Simulation summary

According to EAM (force field), C15 ZrW2 (+1.2% [111] uniaxial strain) has an average volume per atom of 18.6 Å3/atom. When unstrained ZrW2 (Fd-3m) is measured, the volume is 18.51 Å³/atom (diffraction). At the DFT-PBEsol level, tetragonal HfTaGe2 in P4/mmm shows an average DOS within approximately ±0.2 eV of the Fermi level of 0.500 states/eV per atom, a mean Fermi speed of 4.989 10⁵ m/s, a Hill-averaged shear modulus G_H of 62.62 GPa, a Young's modulus (Voigt–Reuss–Hill average) of 164.3 GPa, a C11 of 226.1 GPa and a C12 of 168.5 GPa. According to DFT-PBEsol, PdNi3GeSi3 in Pm (-0.75% biaxial strain in the (100) plane) has a unit-cell parameter a of 5.338 Å, a unit-cell parameter b of 3.346 Å, a cell parameter along the c axis of 5.715 Å, a volumetric mass density of 7.149 g cm⁻³, an avg. NN distance r_NN of 2.313 Å and a smallest first-neighbour distance of germanium of 2.291 Å. According to HSE06@PBE, Ga5P2As2Sb in Cm (-4.5% biaxial strain in the (001) plane) has a theoretical bandgap of 0.84 eV. At the DFT-r2SCAN level, orthorhombic W2Co in Fmmm (at the lattice parameters of Fe2Co) shows an average DOS within approximately ±0.2 eV of the Fermi level of 0.648 states/eV per atom and a mean Fermi speed of 5.225 10⁵ m/s. At the PBEsol+D3 level, Li6S2HI in C2 (+1.5% biaxial strain in the (001) plane) shows an average volume per atom of 17.5 Å3/atom. At the DFT-PBEsol level, SnGe5Si2 in P3m1 (-0.5% uniaxial strain along [0001]) shows an average DOS within approximately ±0.2 eV of the Fermi level of 0.095 states/eV per atom. According to DFT-PBEsol, orthorhombic Se in Pmma ((100)-plane biaxial strain: +1.2%) has a maximum distance from Se to its first-shell neighbors of 2.945 Å and a relative change in the (100) interplanar spacing of -1.446 %. According to PW91, hexagonal LiMgPt4 in P-6 ((0001)-plane biaxial strain: +1.2%) has an average volume per atom of 15.5 Å3/atom. At the PBEsol+SOC level, cubic S in Pm-3m shows an average DOS within approximately ±0.2 eV of the Fermi level of 0.455 states/eV per atom. At the DFT (LDA) level, anatase-type SnO2 (+3% [001] uniaxial strain) shows a mean transverse normal strain of -0.922 %. According to PBE0, trigonal InGaAlSb3 in P3m1 has a theoretical bandgap of 1.27 eV. At the DFT-PBE level, CaCu5-type LaCo5 in P6/mmm shows a volumetric mass density of 8.278 g cm⁻³, an avg. NN distance r_NN of 2.531 Å, a unit-cell parameter a of 5.038 Å, a cell parameter along the c axis of 3.957 Å and an average of the 18 shortest interatomic distances from the La site of 3.105 Å. Experiment gives it a density of 8 g/cm³ (CaCu5 type) and a = 5.108, c = 3.95 Å (degassed, hydrogen removed). At the MACE-MPA-0 (machine-learned potential) level, rhombohedral Ga5SbP2As4 in R3 shows a C44 of 19.41 GPa. According to BLYP, SrTi2HfO6 in R32 has an average DOS within approximately ±0.2 eV of the Fermi level of 0.403 states/eV per atom, a spin polarization P close to the Fermi level of 51.01 % and a max. atomic spin moment m_s of 0.649 μ_B. According to DFT-PBE, LiPdIn2 in Fm-3m has an average DOS within approximately ±0.2 eV of the Fermi level of 0.278 states/eV per atom and a mean Fermi speed of 10.42 10⁵ m/s. According to DFT-r2SCAN, tetragonal TiV4Si3 in I4/mcm (under biaxial strain of +2.4% in the (001) plane, other dimensions fixed) has an energy relative to the unstrained structure of 21.65 meV atom⁻¹ and a mean in-plane normal stress in the tension-positive convention of 10.57 GPa. According to PET-OMat-S (machine-learned potential), tetragonal AgCuSn in I4mm (P = 16 GPa) has an average volume per atom of 15.8 Å3/atom. According to DFT-PBE, orthorhombic FeSbI in Pmn21 has a theoretical bandgap of 0.30 eV. According to DFT-PBEsol, orthorhombic TaVSe5 in Pmc21 has a total magnetic moment per atom of 0.11 μB/atom. According to DFT (LDA), tetragonal CsKSnCl6 in P42/mmc (remark: doubtful: it includes the strain energy of another functional's geometry) has a total energy with respect to the F-43m-ordered phase of -2.158 meV atom⁻¹. According to DFT-PBE, MgS in F-43m has a theoretical bandgap of 3.46 eV. At the DFT-PBE level, rock-salt HfN in Fm-3m (remark: doubtful) shows a C11 of 592.9 GPa. As measured, HfN (Fm-3m) has a C11 of 679 GPa (295 K, neutron scattering). At the Tersoff (force field) level, trigonal CSi3 in P3m1 (-0.5% [0001] uniaxial strain) (remark: without LO-TO splitting) shows a highest-frequency Γ mode without LO–TO splitting of 865 cm-1. At the PET-MAD-S 1.6 (machine-learned potential) level, hexagonal Ti12In2TlSn in P-6m2 (+0.75% [0001] uniaxial strain) shows an average volume per atom of 18.1 Å3/atom. At the MACE-MPA-0 (machine-learned potential) level, trigonal CuZnO2 in P3m1 shows a min. optical phonon freq. at Γ (imag. as negative) of 67.95 cm-1. According to DFT-PBE, monoclinic CoNi4Si10 in C2/m ((001)-plane biaxial strain: +0.5%) has an average volume per atom of 13.3 Å3/atom. At the LAK level, trigonal Ni6AuCu2Sn3 in P-3m1 ((0001)-plane biaxial strain: +2%) shows an average DOS within approximately ±0.4 eV of the Fermi level of 0.570 states/eV per atom, an energy relative to the unstrained structure of 9.308 meV atom⁻¹ and a mean in-plane normal stress in the tension-positive convention of 4.982 GPa. At the MACE-MPA-0 (machine-learned potential) level, orthorhombic Mg2Sb3AsO12 in Cmm2 (remark: without LO-TO splitting) shows a highest-frequency Γ mode without LO–TO splitting of 764 cm-1. At the DFT-r2SCAN level, Li8GeO6 in P63cm shows an electron effective mass of 0.62 m_e. According to DFT-PBEsol, trigonal CoAg2Al in P3m1 (P = 5 GPa) has an average volume per atom of 14.1 Å3/atom. At the DFT-PBE level, rhombohedral Li2MnV3O8 in R3m shows an average volume per atom of 10.3 Å3/atom.